Calculated properties

Task: estimate the LDA result for NiPtFe2 (#156) (using the Ru2PtNi cell parameters).
Answer: magnetic moment per atom 1.6 μB per atom

Task: estimate the GGA-PBEsol result for SiGe (#164) (biaxially strained by +2.4% in the (0001) plane).
Answer: a 4.010 angstrom, c lattice constant 12.82 angstrom, density 3.749 g/cm3, average nearest-neighbor distance 2.413 angstrom, shortest Ge nearest-neighbour distance 2.443 angstrom and longest Ge–neighbour distance in the first coordination sphere 2.474 angstrom

Q: What does rev-vdW-DF2 give for ScGe2SbTe5 (#156) (biaxially strained by +3% in the (0001) plane)?
A: The calculated energy gap is 0.3 eV.

Task: estimate the EAM (force field) result for θ-CuAl2 (#140) (biaxially strained by +1% in the (001) plane).
Answer: total energy per atom referenced to zero strain 1.941 meV per atom and average in-plane normal stress (+ tensile, − compressive) 2.091 GPa

Task: estimate the GGA-PBEsol result for CrTiN2 (#123).
Answer: magnetic moment per atom 0.6 μB per atom

Q: What does GGA-PBE give for In2BPAs2 (I-4m2) (remark: without LO-TO splitting)?
A: The ω_max(Γ) is 536 1/cm.

Task: estimate the optB86b-vdW result for GeBi3SbTe7 (#156) (+3% (0001) biaxial strain, out-of-plane dimension fixed).
Answer: calculated smallest direct gap 0.302 eV

Q: What does GGA-PBE give for a sheet of CuAlAsI (+2.4% biaxial strain in its plane)?
A: The D(E) averaged from about 0.2 eV below to about 0.2 eV above EF is 0.549 states/eV per atom, the total energy per atom referenced to zero strain is 7.087 meV per atom and the avg. in-plane σ2D (tension > 0) is 1.226 N/m.

Task: estimate the r2SCAN0 result for AlYSc2O6 (#187).
Answer: calculated smallest direct gap 6.202 eV

Task: estimate the GGA-PBEsol result for SnKSb (#186).
Answer: elastic stiffness coefficient c33 31.61 GPa, elastic stiffness coefficient c44 13.54 GPa, Poisson's ratio νH in the Hill approximation 0.257, polycrystalline longitudinal sound velocity 3.080 km/s, polycrystalline shear wave velocity 1.762 km/s and θD from the mean sound velocity 176.8 K

Q: What does PET-MAD-S 1.6 (machine-learned potential) give for AlScN2 (#166)?
A: The lowest q = 0 optical phonon frequency ν_opt (minus sign if imaginary) is 177.9 1/cm.

Task: estimate the GGA-PBEsol result for TaSi2C3 (#156) (-1.5% [0001] uniaxial strain).
Answer: mean atomic volume 11 Å³ per atom

Q: What does GGA-PBE give for CaAgAs (P63/mmc)?
A: The lowest q = 0 optical phonon frequency ν_opt (minus sign if imaginary) is -39.32 1/cm.

Task: estimate the PET-OMAD-S (machine-learned potential) result for Ta3NbSi4 (#25).
Answer: E_form -0.4 eV/atom

Experiment gives AgBaAs (P63/mmc) a volume of 27.32 Å³/atom (diffraction).
Q: What does r²SCAN give for AgBaAs (#194)?
A: The mean atomic volume is 28 Å³ per atom.

Q: What does GGA-PBEsol give for Pb2HgS2Te (P3m1) (remark: without LO-TO splitting)?
A: The ω_max(Γ) is 219 1/cm.

Task: estimate the GGA-PBE result for Mn13Y3C2 (#191).
Answer: mean atomic volume 13 Å³ per atom

As measured, unstrained GaSb (F-43m) has a shear modulus of 34.2 GPa (isotropic average of measured elastic constants), a C11 of 88.4 GPa (at 298 K, from ultrasonic wave velocities), a C12 of 40.33 GPa (298 K, ultrasonic wave velocities), a C44 of 43.22 GPa (single crystal, 300 K) and a Poisson's ratio of 0.248 (isotropic average of measured elastic constants). As measured, unstrained GaSb (zincblende, F-43m) has a Young's modulus of 88 GPa (isotropic polycrystal average).
Q: What does PET-OMat-S (machine-learned potential) give for GaSb (using the GaBi cell parameters)?
A: The VRH shear modulus G is 23.48 GPa, the Young's modulus (Voigt–Reuss–Hill average) is 53.11 GPa, the elastic stiffness coefficient c11 is 47.48 GPa, the elastic stiffness coefficient c12 is 12.22 GPa, the elastic stiffness coefficient c44 is 28.45 GPa and the Poisson's ratio νH in the Hill approximation is 0.131.

Q: What does rVV10 give for Mo3WTe8 (#187)?
A: The calculated smallest direct gap is 0.845 eV.

Task: estimate the SevenNet-l3i5 (machine-learned potential) result for Sn2SrCaSe6 (#123).
Answer: E_form -0.6 eV/atom

Q: What does GGA-PBEsol give for AlInPt (#216) (biaxially strained by +1.2% in the (001) plane)?
A: The lowest q = 0 optical phonon frequency ν_opt (minus sign if imaginary) is 158.9 1/cm.

Q: What does GGA-PBE give for NbTaHfN3 (#44) (+3.6% [001] uniaxial strain)?
A: The longest N–neighbour distance in the first coordination sphere is 2.456 angstrom and the mean lateral strain ε_lat is -0.971 %.

Q: What does PET-OMat-S (machine-learned potential) give for MgPbSSe (#123)?
A: The VRH shear modulus G is 31.79 GPa, the Young's modulus (Voigt–Reuss–Hill average) is 79.67 GPa, the elastic stiffness coefficient c11 is 98.54 GPa, the elastic stiffness coefficient c12 is 51.64 GPa, the elastic stiffness coefficient c13 is 16.49 GPa and the elastic stiffness coefficient c33 is 118.2 GPa.

When unstrained MgSiO3 (enstatite, Pbca) is measured, the band gap is 8.8 eV (300 K, normal-incidence specular reflectance).
Q: What does HSE06@PBE give for akimotoite (MgSiO3) (#148) (biaxially strained by -3% in the (0001) plane)?
A: The calculated energy gap is 8.8 eV.

Task: estimate the r²SCAN result for ilmenite-type SnMnO3 (under +0.75% shear between [11-20] and [0001]) (remark: not the ground state).
Answer: magnetic moment per atom 1.0 μB per atom

Task: estimate the GFN1-xTB (tight binding) result for Pt2ZrSe6 (#164) (-2% [1-100] uniaxial strain) (remark: doubtful: it relaxed to a cell whose proportions differ from the given one's by over 8%).
Answer: mean atomic volume 20 Å³ per atom

Q: What does rSCAN give for Cd3Zn2Mg3Se8 (#6) (remark: doubtful: it includes the strain energy of another functional's geometry)?
A: The E_form is -1.0 eV/atom.

Q: What does GGA-PBEsol give for inverse Heusler CoMn2Si?
A: The D(E) averaged from about 0.2 eV below to about 0.2 eV above EF is 0.760 states/eV per atom, the mean Fermi speed is 1.400 10⁵ m/s, the spin polarization near EF is 97.54 % and the largest local spin magnetic moment μ_spin is 2.435 μB.

Task: estimate the SevenNet-0 (machine-learned potential) result for CrCoNa2O4 (#164).
Answer: mean atomic volume 11 Å³ per atom

Q: What does GGA-PBEsol give for Pd4LaCaGe4 (#12) (+1.5% [010] uniaxial strain)?
A: The D(E) averaged from about 0.2 eV below to about 0.2 eV above EF is 0.533 states/eV per atom, the total energy per atom referenced to zero strain is 1.347 meV per atom and the applied uniaxial stress (σ > 0 for tension) is 1.725 GPa.

Q: What does PBE0@PBE give for GeSiC2 (#160)?
A: The calculated energy gap is 2.9 eV.

Task: estimate the GGA-PBE result for calcite-type AlBO3.
Answer: elastic stiffness coefficient c33 315.6 GPa, elastic stiffness coefficient c44 103.8 GPa, Poisson's ratio νH in the Hill approximation 0.228, polycrystalline longitudinal sound velocity 10.46 km/s, polycrystalline shear wave velocity 6.205 km/s and θD from the mean sound velocity 1016 K